Computed values

Ba<sub>3</sub>LaCr<sub>2</sub>O<sub>8</sub> (No. 38) | DFT-r2SCAN | magnetic moment per atom: 0.1 μB per atom
LiMg<sub>2</sub>Mn<sub>3</sub>O<sub>8</sub> (No. 160), at 15 GPa | DFT-PBEsol | magnetic moment per atom: 0.6 μB per atom
Cr<sub>4</sub>AlSnC<sub>2</sub> (No. 187), -2.4% equibiaxial strain in (0001) | revTPSS | magnetic moment per atom: 0.1 μB per atom
KEuHfWO<sub>6</sub> (No. 216) | DFT-PBEsol | magnetic moment per atom: 0.7 μB per atom
Ba3Fe2O5Se (P4/mmm), on the lattice of Ba3Fe2O5Te | r2SCAN+rVV10 | magnetic moment per atom: 0.9 μB per atom
TaReSe3Te (P3m1) | SCAN | magnetic moment per atom: 0.0 μB per atom
RhCo (No. 227) | DFT-PBE | magnetic moment per atom: 1.1 μB per atom
L21 Ni<sub>2</sub>MnGe | DFT-PBE | magnetic moment per atom: 1.0 μB per atom
NiO (Fm-3m), -1.6% biaxial strain in the (110) plane | DFT-r2SCAN (remark: not the ground state) | magnetic moment per atom: 1.0 μB per atom
LiNiAlF<sub>6</sub> (No. 150) | DFT-r2SCAN | magnetic moment per atom: 0.2 μB per atom
MgMn<sub>4</sub>S<sub>6</sub> (No. 148), -1.2% equibiaxial strain in (0001) | WC | magnetic moment per atom: 0.0 μB per atom
CrGeTe<sub>3</sub>, free-standing 2D crystal, +1.2% in-plane biaxial strain | DFT-r2SCAN | magnetic moment per atom: 0.6 μB per atom
BaCo<sub>2</sub>SbAsO<sub>8</sub> (No. 146) | DFT-r2SCAN | magnetic moment per atom: 0.5 μB per atom
Cs<sub>2</sub>MnFeF<sub>8</sub> (No. 14) | PBE+U | magnetic moment per atom: 0.1 μB per atom
HfVS<sub>4</sub>, free-standing 2D crystal, +1% in-plane biaxial strain | DFT-PBEsol | magnetic moment per atom: 0.2 μB per atom
SnRuSr$_2$O$_6$ (P4/mmm, no. 123) | DFT-HSE06 | magnetic moment per atom: 0.2 μB per atom
Be12Fe (I4/mmm), on the lattice of Be12Ti | LAK | magnetic moment per atom: 0.2 μB per atom
CoGa (No. 221), cell parameters taken from CoFe | DFT-PBE | magnetic moment per atom: 0.0 μB per atom
CrTi<sub>2</sub>HfN<sub>4</sub> (No. 10), +1.6% equibiaxial strain in (001) | DFT-PBEsol | magnetic moment per atom: 0.2 μB per atom
Co3Cu3Sn2 (Pmm2), -0.75% uniaxial strain along [010] | DFT-PBEsol | magnetic moment per atom: 0.2 μB per atom
CoNi2Mn (P2/m) | DFT-PBEsol | magnetic moment per atom: 1.3 μB per atom
SrCo2Cr2O8 (R-3) | DFT-r2SCAN | magnetic moment per atom: 0.0 μB per atom
MnNi<sub>3</sub> (No. 123), uniaxially strained by -1.6% along [001] | DFT-PBE | magnetic moment per atom: 0.0 μB per atom [expt.: unstrained MnNi3 (Cu3Au(L1_2) type, ordered, Pm-3m): saturation moment per atom = 1.1 μB (extrapolated to 0 K, highest reported value)]
Li<sub>2</sub>VCrO<sub>4</sub> (No. 12), uniaxially strained by +3% along [001] | DFT-HSE06 | magnetic moment per atom: 0.0 μB per atom
CoPdPt (No. 107) | DFT-PBE | magnetic moment per atom: 0.9 μB per atom
CaCoSi<sub>2</sub>O<sub>6</sub> pyroxene | DFT-PBEsol | magnetic moment per atom: 0.3 μB per atom
Fe<sub>3</sub>Co<sub>3</sub>Si<sub>2</sub> (No. 160), +0.5% equibiaxial strain in (0001) | BLYP | magnetic moment per atom: 1.3 μB per atom [expt.: unstrained Fe1.5Co1.5Si (alloy, Fm-3m): saturation moment per atom = 1.405 μB (1.8 K, SQUID magnetometry)]
MnAl<sub>2</sub>O<sub>4</sub> spinel, -2.4% equibiaxial strain in (001) | DFT-PBE | magnetic moment per atom: 0.0 μB per atom
CdMnSe<sub>2</sub> (No. 6) | DFT-r2SCAN | magnetic moment per atom: 0.0 μB per atom
MnPS<sub>3</sub> (No. 12), uniaxially strained by +1.5% along [010] | DFT-r2SCAN | magnetic moment per atom: 0.0 μB per atom
cubic perovskite KMnF<sub>3</sub>, ferromagnetically ordered | DFT-PBE | magnetic moment per atom: 1.0 μB per atom
CdNi7O8 (Amm2) | DFT-r2SCAN | magnetic moment per atom: 0.1 μB per atom